According to B3LYP, orthorhombic CrB has a spin moment per Cr atom of 1.16 Bohr magnetons. According to MS2, cesium copper chloride (Cs2CuCl4) [Pnma] has a spin moment per Cu atom of 0.63 Bohr magnetons. According to DFT-r2SCAN, Cd4As2Br3 [Pa-3] has a V/N of 29 Å^3/atom. When it is measured, the volume is 27.95 Å³/atom (150 K, diffraction). According to vdW-DF2, CuFeSe2 [P-42m] (remark: in its own antiferromagnetic order) has a magnetic moment per atom of 0.0 μ_B/atom. According to rVV10, α-WCl6 has a formation energy of -1.1 eV/atom. Experimentally, it has a formation enthalpy of -598.3 kJ/mol (298 K). According to DFT-HSE06, Tl3AsSe3 [R3m] (on the r2SCAN+rVV10 structure) has a theoretical Eg^dir of 1.02 eV. In the lab, Tl3AsSe3 (R3m) shows a band gap of 1.3 eV. According to r2SCAN0, EuSe2 [I4/mcm] has a theoretical E_gap of 2.1 eV. At the vdW-DF-cx level, antifluorite Li2S [Fm-3m] shows a formation energy of -1.4 eV/atom. Measurements on Li2S (Fm-3m) find a formation enthalpy of -441.4 kJ/mol, or -1.525 eV/atom (298.15 K).